Compound	Symmetry	Case	Theory	Remark	Result	experiment
C15 Cr2Nb	Fd-3m	-	vdW-DF2	-	isotropic shear modulus 48.8 GPa; isotropic Young's modulus 136 GPa; isotropic Poisson's ratio 0.390; elastic constant C11 258 GPa; elastic constant C12 178 GPa; elastic constant C13 178 GPa	shear modulus 81.7 GPa (experiment quoted from Thoma et al. 1997), Young's modulus 214.8 GPa (experiment quoted from Thoma et al. 1997), Poisson's ratio 0.32 (experiment quoted from Thoma et al. 1997)
VMoO5	P4/n	-	B3LYP	-	calculated band gap 3.50 eV	optical gap 0.9 eV (direct allowed plot, lower of two edges, photoacoustic spectroscopy)
modified-fluorite ruthenium oxide	-	-	AM05	-	lattice constant a 4.815 Å	a = 4.859 Å (time-of-flight neutron powder diffraction)
c-boron nitride	-	-	r2SCAN0	-	electronic permittivity 4.30	electronic permittivity 4.5 (zincblende)
rock-salt niobium(IV) carbide	Fm-3m	-	HSE06	-	lattice constant a 4.453 Å	a = 4.462 Å (cubic, X-ray diffraction)
Sr2AlNbO6	Fm-3m	-	HSEsol	-	calculated band gap 4.61 eV	-
monoclinic Cr2K3P3S12	P21/c	-	r2SCAN0	it relaxed far from the starting structure	calculated least direct gap 4.04 eV	-
inverse spinel magnesium ferrite	Imma	-	vdW-DF2	without LO-TO splitting	highest zone-center phonon 584 cm-1	-
cubic germanium(II) telluride	-	-	r2SCAN+rVV10	-	volume 26.3 Å³/atom	volume 27.27 Å³/atom (diffraction)
hexagonal hafnium diboride	-	-	optB88-vdW	-	volume 10.0 Å³/atom	volume 9.90 Å³/atom (diffraction)
cubic As2Br3Cd4	Pa-3	geometry: r2SCAN-rVV10	CAM-B3LYP	-	calculated band gap 4.31 eV	-
hexagonal Laves phase zirconium dialuminide	-	-	vdW-DF-cx	-	volume 17.5 Å³/atom	-
triclinic dipotassium dimolybdate	P-1	-	revPBE	it relaxed far from the starting structure; of the electrons alone, at long wavelengths	refractive index 1.69; birefringence 0.216	-
orthorhombic lanthanum zirconium sulfide (La2ZrS5)	Pnma	-	r2SCAN0	-	calculated band gap 2.77 eV	-
MnP-type platinum monogermanide	-	-	PBEsol	-	lattice constant a 5.734 Å; lattice constant b 3.711 Å; lattice constant c 6.079 Å	a = 5.75, b = 3.72, c = 6.11 Å (powder, X-ray diffraction, on the paper's own axes)
monoclinic AsK3Nb2Se11	Cc	-	LDA	-	formation energy -0.72 eV/atom	-
vaesite (nickel disulphide)	-	-	RPBE	-	isotropic shear modulus 47.7 GPa; isotropic Young's modulus 119 GPa; isotropic Poisson's ratio 0.250; elastic constant C11 133 GPa; elastic constant C12 52.8 GPa; elastic constant C13 52.8 GPa	-
cubic lithium iodide	Fm-3m	-	PET-OMAD, Reuss's bound at 300 K, on a structure that the potential relaxed and DFT didn't	-	bulk modulus 17 GPa	bulk modulus 19.16 GPa (rock salt, single crystal, 295 K, adiabatic, ultrasonic pulse)
antifluorite dimagnesium plumbide	-	-	vdW-DF2	-	lattice constant a 7.085 Å	a = 6.815 Å (anti-fluorite, 298 K)
rock-salt zirconium(III) nitride	Fm-3m	-	B3LYP	-	formation energy -1.77 eV/atom	formation enthalpy -368.4 kJ/mol (298 K)
orthorhombic GeTe4Zr	Cmc21	-	r2SCANh	-	calculated band gap 1.01 eV	band gap 0.5 eV (photoresponse onset)
chalcopyrite CuAlS2	I-42d	-	optB86b-vdW	-	isotropic shear modulus 34.5 GPa; isotropic Young's modulus 91.1 GPa; isotropic Poisson's ratio 0.321; elastic constant C11 112 GPa; elastic constant C12 68.6 GPa; elastic constant C13 71.9 GPa	-
cubic ammonium chloride	P-43m	-	PBE+D3	-	volume 9.2 Å³/atom	-
monoclinic potassium lead chloride	P21/c	-	HSE06	it relaxed far from the starting structure	isotropic shear modulus 10.1 GPa; isotropic Young's modulus 25.3 GPa; isotropic Poisson's ratio 0.255; elastic constant C11 36.1 GPa; elastic constant C12 10.4 GPa; elastic constant C13 15.4 GPa	shear modulus 11.1 GPa (G55, approximate), Young's modulus 29.9 GPa (E1, approximate)